Simulation summary

HSE06 run on Nb3S6Sb in No. 193 finished: calculated electronic band gap = 0.46 eV
r²SCAN, of the electrons alone run on thallium cadmium thorium selenide Tl2CdThSe4 in No. 10 finished: refractive index n = 2.869, birefringence = 0.190
r²SCAN run on barium molybdenum nitride BaMo3N6 in No. 182 finished: difference in %R between polarizations (λ = 555 nm) = 14 points
r²SCAN run on carbon dioxide-I finished: volume = 14.5 Å³/atom [measured: volume 14.82 Å³/atom (150 K, diffraction)]
r²SCAN run on C40 TiSi2 in P6222 finished: E_form = -0.51 eV/atom [measured: TiSi2 (Fddd): formation enthalpy -170 kJ/mol (give or take 0.029, by high-temperature calorimetry)]
r²SCAN run on Hf-Nb-Mo compound HfNbMo4 in No. 123 finished: net spin moment = 0.00 μ_B/atom
r²SCAN run on scandium osmium silicide ScOs2Si2 in No. 139 finished: highest zone-centre vibrational wavenumber excluding the longitudinal-optical (LO) shift = 495 cm⁻¹, frequency of the lowest-lying optical mode = 131 cm⁻¹, frequency of Sc vibrating in phase with its periodic images = 139 cm⁻¹
r²SCAN run on yttrium tantalum nitride Y2TaN3 in No. 12 finished: volume = 12.8 Å³/atom